First-principles data

Calculations on CrB-type tantalum monoboride (+1.6% isotropic strain within the (001) plane) with WC yield a calculated band gap Eg of 0.0 eV. In experiments on unstrained TaB (Cmcm), the band gap is 0 eV (a metal, no gap).

Calculations on zinc-blende cadmium selenide (uniaxially strained by +1.5% along [111]) with MN15 yield a calculated band gap Eg of 2.4 eV. As measured, unstrained CdSe (sphalerite, F-43m) has a band gap of 1.7 eV (300 K, direct).

With PBE0-1/3, we obtain for ordered GeS0.8Se0.2 (C2/m, No. 12) (remark: doubtful: the k-mesh, or the interpolation on it, may be too coarse) a calculated band gap Eg of 0.8 eV.

With DD-RSH-CAM, we obtain for Sb4Se3 (Pnma) a calculated band gap Eg of 1.8 eV.

With HSE06, we obtain for NaLuO2 (P6_3/mmc, No. 194) a calculated band gap Eg of 5.2 eV.

Calculations on orthorhombic perovskite yttrium indium oxide (+3% isotropic strain within the (001) plane) with HSE06 yield a calculated band gap Eg of 4.0 eV. In the lab, unstrained YInO3 (P63cm) shows a band gap of 3.8 eV (powder, diffuse reflectance edge).

Calculations on ordered Sr0.5Ca0.5O (P4/mmm, No. 123) (m/n superlattice, m = 3, n = 3) with RS-DDH yield a calculated band gap Eg of 5.7 eV.

Calculations on Mg2AgAlSe4 (I-42m) with BEEF-vdW yield a calculated band gap Eg of 1.8 eV.

With HSE06, we obtain for ordered MoS0.5Se1.5 (C2/m, No. 12) a calculated band gap Eg of 0.0 eV.

Calculations on CsKBr2 (Fm-3m) (on the lattice of RbKBr2) with PBEsol yield a calculated band gap Eg of 4.4 eV.

Calculations on Sc3InN4 (Pm-3m) with GW (G₀W₀@HSE06) yield a calculated band gap Eg of 1.3 eV.

Calculations on SiGe (P-3m1) (+1.5% biaxial strain in the (0001) plane) with r2SCAN yield a calculated band gap Eg of 0.2 eV. In experiments on Si0.5Ge0.5 (alloy, amorphous), the optical gap is 1.45 eV (film, hydrogenated a-Si,Ge:H, about 50 at.% Ge, glow discharge, Tauc plot).